Simulation summary

Within DFT (LDA), Mg₂CaI₆ [C2/m, No. 12] is found to have an average volume per atom of 34 Å³/atom.
CaPtSn [P4/nmm, No. 129] was studied in SevenNet-l3i5 (machine-learned potential), where its average volume per atom equals 25 Å³/atom.
Within hybrid DFT (HSE06), Ca2InGaN2 [P4mm] (at 3 GPa) is found to have an average volume per atom of 17 Å³/atom.
Within PET-MAD-S 1.6 (machine-learned potential), NbMo₅PtIr [Pmm2, No. 25] is found to have an average volume per atom of 16 Å³/atom.
Within PET-OMat-S (machine-learned potential), Ni₃Sn₄ [C2/m, No. 12] (at 5 GPa) is found to have an average volume per atom of 17 Å³/atom. Experiment gives Ni3Sn4 (C2/m) at ambient pressure a volume of 17.86 Å³/atom (diffraction).
Se2S [C2] (+0.5% biaxial strain in the (010) plane) was studied in rVV10 (remark: doubtful: it relaxed to a cell whose proportions differ from the given one's by over 8%), where its average volume per atom equals 26 Å³/atom.
Within DFT (LDA), Ti₂CoAl₃ [R3̄m, No. 166] (at 4 GPa) is found to have an average volume per atom of 14 Å³/atom.
MgAg₂SiS₄ [I4̄2m, No. 121] was studied in DFT-PBEsol, where its average volume per atom equals 21 Å³/atom.
2H-tin disulfide [P3̄m1, No. 164] ([112̄0] axis strained uniaxially by +0.8%) was studied in PET-OMAD-S+D3(BJ) (machine-learned potential), where its average volume per atom equals 21 Å³/atom.
Within DFT (r2SCAN), La₆As₃P [Cm, No. 8] ([100] axis strained uniaxially by +1%) is found to have an average volume per atom of 34 Å³/atom.
Ba₂SrMn₂O₈ [R3̄m, No. 166] (biaxially strained by +1.5% in the (0001) plane) was studied in MACE-MPA-0 (machine-learned potential), where its average volume per atom equals 16 Å³/atom.
Within DFT-PBEsol, Cd₄Hg₂S₄TeSe [P1, No. 1] (remark: doubtful: it relaxed to a cell whose proportions differ from the given one's by over 8%) is found to have an average volume per atom of 27 Å³/atom.
Within MS2, NiPdIn₄ [P4/mmm, No. 123] is found to have an average volume per atom of 20 Å³/atom.
Within hybrid DFT (HSE06), AgSbS [C2/m, No. 12] (at 4.5 GPa) is found to have an average volume per atom of 22 Å³/atom.
AgCu₂Sn [P4mm, No. 99] was studied in DFT (r2SCAN), where its average volume per atom equals 16 Å³/atom.
Within DFT (LDA), BeGaAlSe4 [I-4] is found to have an average volume per atom of 21 Å³/atom.